Calculated properties

| formula | symmetry | theory | remark | ΔE_f [eV/atom] | experimental value |
|---|---|---|---|---|---|
| Mo2VSnSe8 | P3m1 | rev-vdW-DF2 | - | -0.4 | - |
| PdCu5 | P-62m | PET-MAD-S 1.6 (machine-learned potential) | - | -0.1 | - |
| Ta2NbMoSe8 | Pmm2 | r²SCAN-L | doubtful: it includes the strain energy of another functional's geometry | -0.8 | - |
| CrMn2 | Fd-3m | PBEsol | - | 0.1 | - |
| NiAs-type PtSn | - | r²SCAN+SOC | - | -0.6 | formation enthalpy = -117.2 kJ/mol, or -0.6071 eV/atom (298 K, direct calorimetry) |
| LaCoGe | P4/nmm | PBEsol | - | -0.7 | - |
| RhCuAl4 | C2/m | r²SCAN | - | -0.4 | - |
| FeAg8 | I4/mmm | r²SCAN | doubtful: it includes the strain energy of another functional's geometry | 0.2 | - |
| Hg3RbNa2BiAs | P3m1 | WC | doubtful: it includes the strain energy of another functional's geometry | -0.2 | - |
| WMoRu2 | P4/mmm | HSE06 | doubtful: it includes the strain energy of another functional's geometry | 0.1 | - |
| La4Ag3Li | Pmm2 | HSE06 | doubtful: it includes the strain energy of another functional's geometry | -0.2 | - |
| Li4YSc3Te8 | C2/m | MS1 | doubtful: it includes the strain energy of another functional's geometry | -1.3 | - |